Simulation summary

Crystal	Symmetry	Method	Result	lab value
CuCd2GaSe4	I-42m, #121	HISS	calculated E_g (HISS) 1.78 eV; offset of the lowest direct gap above the band gap calculated with HISS 0.00 eV	-
chalcopyrite copper gallium sulfide	-	HISS	calculated E_g (HISS) 2.72 eV; offset of the lowest direct gap above the band gap calculated with HISS 0.00 eV	band gap 2.4 eV
ordered CdTe0.2Se0.8	P3m1, #156	HISS	calculated E_g (HISS) 1.18 eV; offset of the lowest direct gap above the band gap calculated with HISS 0.00 eV	CdTe0.2Se0.8 (alloy, P63mc): band gap 1.56 eV (film, optical absorption)
Ag4SiO4	P42/n	HISS	calculated E_g (HISS) 2.50 eV; offset of the lowest direct gap above the band gap calculated with HISS 0.58 eV	-
zinc-blende ZnS	F-43m	HISS	calculated E_g (HISS) 3.92 eV; offset of the lowest direct gap above the band gap calculated with HISS 0.00 eV	band gap 3.8 eV (sphalerite, p-type)
CaSiP2	P4_12_12, #92	HISS	calculated E_g (HISS) 2.06 eV; offset of the lowest direct gap above the band gap calculated with HISS 0.00 eV	-
Ga15NbSe40	P1, #1	HISS	calculated E_g (HISS) 2.16 eV	-
KAlTe2	I4/mcm, #140	HISS	calculated E_g (HISS) 2.76 eV; offset of the lowest direct gap above the band gap calculated with HISS 0.10 eV	-
chalcopyrite copper aluminum disulfide	-	HISS	calculated E_g (HISS) 3.63 eV; offset of the lowest direct gap above the band gap calculated with HISS 0.00 eV	band gap 3.49 eV (chalcopyrite, 300 K, direct, electroreflectance)
ZnAlAsS	Pmm2, #25	HISS	calculated E_g (HISS) 1.94 eV; offset of the lowest direct gap above the band gap calculated with HISS 0.12 eV	-
Li2ZnSiS4	I-42m, #121	HISS	calculated E_g (HISS) 4.54 eV; offset of the lowest direct gap above the band gap calculated with HISS 0.13 eV	Li2ZnSiS4 (orthorhombic): band gap 3.9 eV
pyrite-type MgSe2	-	HISS	calculated E_g (HISS) 3.09 eV; offset of the lowest direct gap above the band gap calculated with HISS 0.18 eV	-
Mg3Ga2O6	I4/mmm, #139	HISS	calculated E_g (HISS) 4.17 eV; offset of the lowest direct gap above the band gap calculated with HISS 1.03 eV	-
Ag2CdO4	I4_1/amd, #141	HISS	calculated E_g (HISS) 2.69 eV; offset of the lowest direct gap above the band gap calculated with HISS 0.30 eV	-
Ga4SiS4	Pa-3, #205	HISS	calculated E_g (HISS) 3.47 eV; offset of the lowest direct gap above the band gap calculated with HISS 0.05 eV	-
wurtz-stannite Ag2CdGeS4	-	HISS	calculated E_g (HISS) 2.26 eV; offset of the lowest direct gap above the band gap calculated with HISS 0.00 eV	Ag2CdGeS4 (Pna21): optical gap 2.32 eV (at an unstated temperature, by diffuse reflectance spectroscopy)
zircon-type ZrSiO4	-	HISS	calculated E_g (HISS) 7.43 eV; offset of the lowest direct gap above the band gap calculated with HISS 0.31 eV	band gap 6.5 eV (body-centred tetragonal, approximate)
Cu2Al2SeS3	C2, #5	HISS	calculated E_g (HISS) 3.41 eV; offset of the lowest direct gap above the band gap calculated with HISS 0.00 eV	-
ZnAl2Se2S2	C2, #5	HISS	calculated E_g (HISS) 3.96 eV; offset of the lowest direct gap above the band gap calculated with HISS 0.10 eV	-